rhodium silicide Rh₂Si [Pnma]; r2SCAN; lattice constant a 5.455 Å; lattice constant b 3.922 Å; lattice constant c 7.364 Å [measured: a = 5.41, b = 3.93, c = 7.38 Å (X-ray diffraction, on the paper's own axes)]
empressite (AgTe); r2SCANh; lattice constant a 20.161 Å; lattice constant b 8.958 Å; lattice constant c 4.749 Å [measured: a = 20.1, b = 8.882, c = 4.614 Å (diffraction, on the paper's own axes)]
cesium holmium zinc telluride CsHoZnTe₃ [Cmcm], on the r2SCAN+rVV10 structure; G0W0@HSE06 (remark: 4f levels left out); calculated band gap 2.81 eV [measured: band gap = 2.12 eV (approximate value)]
Ag5IO6 [R-3c]; rev-vdW-DF2; lattice constant a 5.905 Å; lattice constant c 32.838 Å [measured: a = 5.937, c = 32.147 Å (diffraction)]
Pd2TiIn [Fm-3m]; r2SCAN0; net magnetic moment 0.32 μB per atom
Cr2GeC MAX phase [P63/mmc]; HSE06; bulk modulus 155 GPa [measured: bulk modulus = 169 GPa (anvil cell compression)]
stibnite Sb₂S₃; r2SCAN+rVV10 (remark: the highest of several in any direction); LO phonon at Γ 345 cm⁻¹
calcium oxide CaO; LDA; static dielectric constant 14.9 [measured: static permittivity = 11.8 (ceramic, at 1 MHz)]
yttrium gallium garnet (Y₃Ga₅O₁₂); r2SCAN+rVV10; bulk modulus 180 GPa [measured: bulk modulus = 175 GPa (garnet, single crystal, from measured elastic constants, Brillouin scattering)]
Nb₃Se₅Cl₇ [P2₁/m]; PBE (remark: it relaxed far from the starting structure); formation energy -1.04 eV per atom
Ba(IO₃)₂·H₂O [C2/c]; r2SCAN; lattice constant a 13.220 Å; lattice constant b 8.024 Å; lattice constant c 9.031 Å; cell angle β 131.30 degrees [measured: b = 7.981 Å (single crystal, 295 K, single-crystal X-ray diffraction, on the paper's own axes)]
lanthanum silicide La₅Si₃ [I4/mcm]; optB86b-vdW; spin moment of La 0.00 μB